Computed values

Task: estimate the rSCAN result for a neutral Ge vacancy in Pb3C2Ge (P3m1) (24-atom cell).
Answer: DOS within ~0.4 eV of E_F 0.247 states/eV per atom

Q: What does SevenNet-0 (machine-learned potential) give for HfIrSi₂ (Pmn2₁, no. 31)?
A: The E_form is -0.66 eV atom⁻¹.

Task: estimate the PBE result for a neutral As-site vacancy (site 2 of 2) in In₅As₂Sb₃ (Cm, no. 8) (cell size N_atoms = 30).
Answer: average outward displacement of the defect's nearest neighbors -0.154 Å and displacement d_max of the most displaced host atom 0.603 Å

Q: What does vdW-DF-cx give for NbWS₂Se₂ (P3m1, no. 156) (remark: doubtful)?
A: The DOS within ~0.4 eV of E_F is 0.389 states/eV per atom.

Q: What does PBEsol give for a Ru₂Ir(0001) slab (P-3m1, no. 164) (thickness t = 19.7 Å)?
A: The calculated electronic band gap is 0.00 eV.

Task: estimate the PBEsol result for a (110) film of CoFe (about 10 Å thick, with Ag for the outermost Fe).
Answer: mean distance to the closest neighbouring atom 2.382 Å, vertical height h between the lowest and highest atoms 8.885 Å and first-neighbor distance from a substitutional site to the film's host atoms 2.529 Å

Q: What does rVV10 give for a substitutional In impurity at the Hg site (next to 1 Se and 5 Te) in SnHgSeTe (Pm, no. 6) (doped at 1 in 8, biaxially strained by -1.6% in the (100) plane (tetragonal {100}))?
A: The DOS within ~0.4 eV of E_F is 0.348 states/eV per atom.

Task: estimate the SCAN result for a Cd₂PCl(11-20) slab (P3m1, no. 156) (thickness t = 4.3 Å) (remark: doubtful: it includes the strain energy of another functional's geometry).
Answer: γ_surf 0.21 J m⁻²

Task: estimate the Stillinger-Weber (force field) result for CdHgZn2S4 (P3m1).
Answer: minimum optical phonon frequency ω_min at the Γ point (imaginary modes negative) 53.05 cm^-1

Q: What does RPBE+D3 give for a PbCaO₂(100) slab (Pmma, no. 51) (thickness t = 9.8 Å) (remark: doubtful: it includes the strain energy of another functional's geometry)?
A: The γ_surf is 0.47 J m⁻².

Q: What does PBE give for the (100) surface of Ga5P2As3 (Imm2) (5.9 Å film)?
A: The ionization potential is 5.07 eV.

Q: What does PBE give for a substitutional N impurity at the O site (site 2 of 6) in WMoO₆ (P2₁/m, no. 11) (x_N = 4.17%)?
A: The calculated max. energy gap near E_F is 0.746 eV and the calculated gap between the highest occupied and lowest unoccupied levels is 0.746 eV.

Task: estimate the PBE result for neutral C in an interstitial position in VWMoSi₆ (Fmm2, no. 42) (27-atom cell, chemical potentials of the pure elements).
Answer: formation energy 3.41 eV

Task: estimate the PBE result for GaN (Cmc21) (under -1.5% of biaxial strain in the (11-20) plane).
Answer: calculated max. energy gap near E_F 2.070 eV and calculated gap between the highest occupied and lowest unoccupied levels 2.070 eV
Experimentally, unstrained GaN (wurtzite, P63mc) has a band gap of 3.5 eV (300 K).

Q: What does PBE give for a (001) film of Au3Ag2 (about 7 Å thick ({110} on the underlying cubic axes), with Zn for the outermost Ag)?
A: The DOS within ~0.2 eV of E_F is 0.426 states/eV per atom.

Task: estimate the r2SCAN result for a substitutional Sn impurity at the Al site in SrAl₂Si₂ (P-3m1, no. 164) (site fraction 1/12).
Answer: DOS within ~0.4 eV of E_F 0.126 states/eV per atom

Task: estimate the PBEsol result for Cs2HgTe2 (Pbam).
Answer: average volume per atom 46.7 Å³/atom

Q: What does HSE06 give for rhombohedral perovskite GaLaO₃?
A: The calculated electronic band gap is 5.06 eV.
Measurements on GaLaO3 (orthorhombic perovskite, Pnma) find a band gap of 4.4 eV.

Q: What does r2SCAN give for a substitutional Sc impurity at the Ti site in TiMoS₂Te₂ (P3m1, no. 156) (site fraction 1/4) (remark: doubtful: it includes the strain energy of another functional's geometry)?
A: The substitutional energy is -0.44 eV.

Task: estimate the PBEsol result for Pb4SnS2Te3 (R-3m).
Answer: E_form -0.40 eV atom⁻¹

Task: estimate the LDA result for the (11-20) surface of NaSbSeTe (R3m) (10.6 Å film).
Answer: ionization potential 4.84 eV

Q: What does PBE give for a neutral Cu-site vacancy (8-fold site) in Cu₃Se₂ (Cm, no. 8) (Cu-rich environment, 30 atoms per supercell)?
A: The formation energy is 0.08 eV.

Task: estimate the r2SCAN+rVV10 result for a substitutional S impurity at the P site (next to 6 Nb) in TaNb₃As₂P₂ (Cm, no. 8) (x_S = 16.7%).
Answer: DOS within ~0.4 eV of E_F 0.240 states/eV per atom

Q: What does r2SCAN give for a CsCd₄P₃(11-20) slab (R-3m, no. 166) (thickness t = 10.9 Å)?
A: The E_vac − E_CBM is 3.59 eV.

Task: estimate the PBE result for a substitutional Cu impurity at the Be site in BeZnO₂ (P3m1, no. 156) (site fraction 1/9).
Answer: total magnetic moment per cell 1 μ_B and maximum atom-resolved spin moment 0.550 μ_B

Q: What does PBEsol give for a W₃Mo(010) slab (Immm, no. 71) (thickness t = 4.5 Å)?
A: The DOS within ~0.2 eV of E_F is 0.959 states/eV per atom.

Q: What does SevenNet-0+D3(BJ) (machine-learned potential) give for tellurite (TeO₂)?
A: The average volume per atom is 14.7 Å³/atom.
Experimentally, it has a volume of 15.36 Å³/atom (diffraction).

Q: What does MACE-MPA-0 (machine-learned potential) give for a substitutional Rb impurity at the Ba site in cubic perovskite BaRuO₃ (Pm-3m, no. 221) (site fraction 1/7)?
A: The substitutional energy is 3.00 eV.

Task: estimate the PBE result for a neutral Ti-on-Ge antisite in Ti₂SiGe (C2/m, no. 12) (32-atom cell, chemical potentials of the pure elements).
Answer: formation energy 0.35 eV

Task: estimate the AM05 result for a MgZnO₂(11-20) slab (R3m, no. 160) (thickness t = 6.4 Å).
Answer: ionization potential 5.33 eV

Q: What does optB86b-vdW give for the (010) surface of BaNCSCl (P21/m) (6.9 Å film)?
A: The ionization potential is 5.52 eV.

Task: estimate the r2SCAN result for a neutral Hf vacancy in HfCoNiSi2 (I-4m2) (25-atom cell).
Answer: DOS within ~0.4 eV of E_F 0.622 states/eV per atom